compound, symmetry, system, method, remark, result, observed
Sr2MgPbS4, No. 10, -, GLLB-SC, -, orientationally averaged effective hole mass (harmonic average) 0.654 mₑ, -
Ga2SiS, No. 122, +1% [100] uniaxial strain, r2SCAN-L, -, "E_strained − E_unstrained 0.513 meV per atom; uniaxial stress (+ tensile, − compressive) 0.686 GPa", -
Ge3Sn3S2Se4, No. 164, -, PET-OMAD-S (machine-learned potential), -, elastic stiffness constant C44 51.75 GPa; ν (Hill average) 0.285; aggregate compressional wave velocity VP 4.100 km/s; transverse wave speed cT in a polycrystalline solid 2.247 km/s; Debye temperature derived from elastic moduli 263.0 K, -
Zr2Sn, No. 139, -, LDA, -, mean atomic volume 21.0 Å3/atom, -
Ni2AuCd, P4/mmm, -1% uniaxial strain along [100], PBEsol+DMFT, -, calculated E_gap 0.00 eV, -
ordered Cd0.4Zn0.6S0.6Se0.4, No. 44, (010)-plane biaxial strain: +2%, r2SCAN+D3(BJ)-ATM, -, E_strained − E_unstrained 6.544 meV per atom; average in-plane stress (tensile positive) 2.288 GPa, -
YAuP2, No. 119, -, SevenNet-0 (machine-learned potential), -, E_form -0.79 eV per atom, -
ZrNiGe, P-62m, -, HSE06, -, calculated E_gap 0.00 eV, -
ordered Cs1.5Rb0.5N3I, No. 75, -, r2SCAN, doubtful, orientationally averaged effective hole mass (harmonic average) 4.383 mₑ, -
BaPt2As, No. 122, -1% [110] uniaxial strain, HISS, -, calculated E_gap 0.00 eV, -
AgKH2, R3m, -, LDA, -, E_form 0.18 eV per atom, -
RhNiCuSi, No. 216, -, AM05, -, E_form -0.49 eV per atom, -
ZnSb2, No. 98, with the lattice vectors of CdSb2, optB88-vdW, -, calculated E_gap 0.00 eV, -
InB5P4As2, P3m1, -, HSE06, -, E_form -0.24 eV per atom, -
Mg3Ti4Al, No. 123, -, mBEEF, -, density of states N(E) averaged over approximately EF ± 0.2 eV 0.742 states/eV per atom, -
CaZn2Se3, No. 156, -, PET-OMat-S (machine-learned potential), without LO-TO splitting, highest-frequency Γ mode without LO–TO splitting 254 cm⁻¹, -
D019 Fe3Sn, -, (0001)-plane biaxial strain: -1.2%, SCAN+rVV10, -, net spin moment 1.94 μB/atom, "unstrained Fe3Sn (P63/mmc): saturation moment per atom = 1.7 μB (single crystal, 2 K, SQUID magnetometry)"
LaBiV2O8, No. 119, -, HSE06+BSE, doubtful, lowest direct exciton binding energy 1.337 eV; lowest bright exciton energy 3.663 eV; index of refraction at 589 nm (excitons included) 2.257, -
ordered In0.8Al0.2P0.8Sb0.2, No. 44, -0.75% [010] uniaxial strain, LDA, -, mean atomic volume 25.3 Å3/atom, -
Co5PtCu6, P-62m, -, PBEsol, -, net spin moment 0.67 μB/atom, -
4H-ZnS, P63mc, +3.6% biaxial strain in the (0001) plane, MN15, -, calculated E_gap 4.55 eV, "unstrained ZnS (4H, P63mc): band gap = 3.85 eV"
GaAl3N2P2, Pm, -, PBEsol, -, electron effective mass m* 0.24 mₑ, -
Be4SeO7, No. 216, -, PBEsol, -, bulk modulus 190 GPa, -
ZnCdSe2, Pmc21, -, PBEsol, -, E_form -0.61 eV per atom, -
Ir5Pt, No. 123, -, r2SCAN, -, phonon resistivity ρph perpendicular to c at room temperature 7.141 μΩ cm; 300 K lattice-scattering resistivity along c 9.101 μΩ cm; electron-phonon coupling constant λ 0.467; electron MFP at room temperature 6.444 nm, -
CaIr2SiGe, No. 107, (100)-plane biaxial strain: +2%, PBEsol, -, lowest zone-centre optic mode frequency (negative when imaginary) 118.0 cm⁻¹, -
CsAlSeS, Ama2, "+1% uniaxial strain along [001], other dimensions held", r2SCAN, without LO-TO splitting, highest-frequency Γ mode without LO–TO splitting 500 cm⁻¹, -
TiMnRhGe, No. 216, (001)-plane biaxial strain: -0.8%, HSE06, without LO-TO splitting, highest-frequency Γ mode without LO–TO splitting 292 cm⁻¹, -
VNO2F6, No. 65, -, r2SCAN+D3(BJ)-ATM, doubtful, electron effective mass m* 8.83 mₑ, -
BaSrAgBi, No. 216, with the lattice vectors of BaCaAgBi, r2SCAN, -, calculated E_gap 0.17 eV, -
Sc3GaO, No. 221, -, HSE06, doubtful: it includes the strain energy of another functional's geometry, E_form -1.57 eV per atom, -
In2Al4N5P, No. 156, -, PBEsol, -, lowest zone-centre optic mode frequency (negative when imaginary) 47.90 cm⁻¹, -